Computed values

Si6C5Ge [Cm], pressure: 12 GPa / PBE / atomic volume 11 A^3/atom
Ni3Cu3Sn2 [R-3m] / PW91 / ΔHf 0.0 eV atom⁻¹
ScMn2SbO6 [Fm-3m] / PBE (remark: not the ground state) / magnetization M 1.0 μB/atom
RuNiSi [F-43m] / LDA / lowest q = 0 optical phonon frequency ν_opt (minus sign if imaginary) 227.0 cm^-1
ordered W0.75Mo0.25Se2 [Pmm2], under biaxial strain of +1.5% in the (010) plane / rev-vdW-DF2 / longest Se bond length in the first coordination shell 2.556 Å / (010) out-of-plane strain -0.686 %
La2YLuO6 [P2_1/c], under biaxial strain of +3% in the (001) plane / PBE / longest O bond length in the first coordination shell 2.587 Å / (001) out-of-plane strain -2.763 %
Pb2ZrSnO6 [R3m] / LDA / direction-averaged hole mass mh (harmonic mean) 0.819 m_0
Ba2MoCrO6 [I4/mmm] / PBE+U / magnetization M 0.2 μB/atom
InAlPAs [P3m1], +4.5% [11-20] uniaxial strain / PBE / average transverse strain -1.169 %
MgPb4S3Se2 [Cm], +4.5% [001]/[010] shear strain / PBE / direction-averaged hole mass mh (harmonic mean) 0.229 m_0 / strain energy 5.648 meV atom⁻¹ / τ 1.414 GPa
SrVN2 [P21/c] / PBEsol / ΔHf -1.2 eV atom⁻¹
TiAs (titanium arsenide) [Fm-3m], under biaxial strain of -1.5% in the (001) plane / PBE / crystallographic density Dx 5.990 g cm⁻³ / mean nearest-neighbour distance 2.556 Å / shortest bond length from As to its first coordination sphere 2.556 Å / longest As bond length in the first coordination shell 2.605 Å / (001) out-of-plane strain 0.413 %
Cu2InAlO4 [P2/m] / PBE0 / calculated bandgap 3.3 eV
La2CoIn8 [P4/mmm] / PET-OMat-S (machine-learned potential) / lowest q = 0 optical phonon frequency ν_opt (minus sign if imaginary) 43.68 cm^-1
ordered W0.25Mo0.75S2 [Pmm2], under biaxial strain of +1.5% in the (010) plane / GFN1-xTB (tight binding) (remark: doubtful: it relaxed to a cell whose proportions differ from the given one's by over 8%) / average electron effective mass 0.79 m_0
CsCl-type nickel monoaluminide / r2SCAN / near-Fermi-level density of states (DOS, window half-width ≈ 0.2 eV) 0.400 states/eV per atom / average vF 7.225 10⁵ m/s
PtCu [Amm2] / PBEsol / near-Fermi-level density of states (DOS, window half-width ≈ 0.2 eV) 0.816 states/eV per atom / average vF 4.540 10⁵ m/s
Ru2NiSi6 [I4/mmm] / PBEsol / elastic tensor component C33 217.8 GPa / elastic tensor component C44 72.61 GPa
Cd2ZnS2Se [Imm2], under biaxial strain of -2.4% in the (010) plane / HSE06@PBE / calculated smallest direct gap 1.706 eV
Sb2S3 (antimony trisulfide) [Pnma] / PBE+D3(BJ) / atomic volume 23 A^3/atom; vs observed: volume = 24.16 Å³/atom (diffraction)
Ti2V4TaNbSi8 [Amm2], -0.8% uniaxial strain along [100] / PBEsol / atomic volume 14 A^3/atom
ordered WS1.25Se0.75 [Cm], Cm configuration, 45% heteroatomic pairs / PBE (remark: doubtful: it includes the strain energy of another functional's geometry) / energy relative to the Cm ordering with 35% unlike pairs -6.562 meV atom⁻¹
YSc2N3 [Cmcm], uniaxial [010] strain of -2.25%, laterally clamped / HSE06 / calculated bandgap 1.5 eV
wurtzite magnesium oxide, under biaxial strain of +2% in the (10-10) plane / PBE (remark: without LO-TO splitting) / top zone-centre optical mode 515 cm^-1; vs observed: unstrained MgO (rocksalt, Fm-3m): highest zone-centre phonon = 396 cm⁻¹ (single crystal, 300 K, infrared spectroscopic ellipsometry)